Crystal & Symmetry & System & Theory & Remark & Result & expt. \\
\hline
ZnLiPSe4 & I-4, tetragonal & - & PET-OMAD-S (machine-learned potential) & - & formation energy from the elements -0.48 eV/atom & - \\
hafnium zirconate(0 1 0) & P21/m, monoclinic & thickness t = 5.4 Å & LAK & doubtful: it includes the strain energy of another functional's geometry & surface energy 1.92 J m⁻² & - \\
Sn2Au2CuAg(1 0 0) & Immm, orthorhombic & thickness t = 4.1 Å & GGA-PBE & - & ⟨dNN⟩ 2.708 Å; slab thickness d between the centres of the outermost atoms 3.359 Å; smallest interatomic separation 2.662 Å & - \\
Al9NbTaTi & Cm, monoclinic & - & GGA-PBE & doubtful: it includes the strain energy of another functional's geometry & formation energy from the elements -0.38 eV/atom & - \\
PtNiSi2 & Pmc21 & - & r2SCAN meta-GGA & - & formation energy from the elements -0.58 eV/atom & - \\
AlInP2 & P3m1, trigonal & - & HSE06 hybrid DFT & - & calculated electronic band gap 2.22 eV & Al0.5In0.5P (alloy, F-43m): smallest direct gap = 2.69 eV (film, 5 K) \\
NbSi3C4 & P3m1, trigonal & C-site N (site 4 of 4), 25% N-doped & DFT-LDA & - & density of states within about 0.4 eV of the Fermi energy 0.223 states/eV per atom & - \\
SnMg2SiN4 & I-4, tetragonal & neutral N interstitial, relative to the pure elements, supercell of 32 atoms & r2SCAN meta-GGA & doubtful: it includes the strain energy of another functional's geometry & energy of formation 3.71 eV & - \\